formula; space group; case; functional; remark; result; expt.
Zr8Sn; -; (110) film, about 14 Å thick ({100} on the underlying cubic axes), with Ti for the outermost Zr; HSEsol; -; "density of states within about 0.2 eV of the Fermi level 0.637 states/eV per atom; spin polarisation near the Fermi level 8.93 %; largest spin moment on one atom 1.560 μB"; -
cristobalite-like germanium diselenide; No. 122; -; PBEsol; -; "lattice constant a 5.791 Å; lattice constant c 9.604 Å"; a = 5.731, c = 9.691 Å (powder X-ray diffraction)
TaNb2Mo5; No. 139; neutral H_i defect, 32-atom cell; HSE06; -; density of states within about 0.4 eV of the Fermi level 0.438 states/eV per atom; -
BeCu2Cl4; No. 121; neutral Be_Cu defect, 35-atom cell, from the pure elements; r²SCAN+D4; doubtful: it includes the strain energy of another functional's geometry; defect formation energy 1.2 eV; -
Rh4Pt; No. 87; neutral V_Rh defect, 30-atom cell; PBEsol+DMFT; -; "largest lasting moment of a d shell in the paramagnet 0.157 μB; largest instantaneous moment of a d shell 1.326 μB"; -
CoV; No. 194; -; PBEsol; -; "lattice constant a 4.694 Å; lattice constant c 7.249 Å; density 7.915 g/cm³; mean distance to the nearest neighbour 2.371 Å; shortest distance between two atoms 2.239 Å"; -
CsCl-type CaHg(110); No. 221; 7.9 Å film; r2SCAN; -; work function 3.2 eV; -
TaNb2P3; No. 8; neutral P_i defect, 48-atom cell, from the pure elements; MACE-MPA-0 (machine-learned potential); -; defect formation energy 2.1 eV; -
GeSi5; R3; neutral Si vacancy (site 5 of 6), 48-atom cell, Si-rich; PBEsol; -; defect formation energy 3.0 eV; -
AuSn2(001); No. 15; 10.7 Å film; r²SCAN+SOC; doubtful: it includes the strain energy of another functional's geometry; surface energy 0.5 J/m²; -
TaW2; No. 194; -; PET-OMat-S (machine-learned potential); -; volume 18 Å³ per atom; -
LaIrAl; No. 62; -; PBEsol; -; density of states within about 0.4 eV of the Fermi level 0.585 states/eV per atom; -
A15 Nb3Ga; -; -; r2SCAN; -; "density 8.422 g/cm³; mean distance to the nearest neighbour 2.656 Å; lattice constant a 5.160 Å; mean distance from Ga to its 12 nearest neighbours 2.885 Å"; a = 5.172 Å (A15)
YSc3In2N6; No. 156; -; r2SCAN; -; "lattice constant a 3.276 Å; lattice constant c 15.91 Å"; -
TiMnRhGe; -; (110) film, about 13 Å thick, with Pb for the outermost Ge; PBEsol; -; net moment 0.2 μB per atom; -
SrCu2Se2(10-11); No. 164; 9.5 Å film; PBEsol; -; electron affinity 2.9 eV; -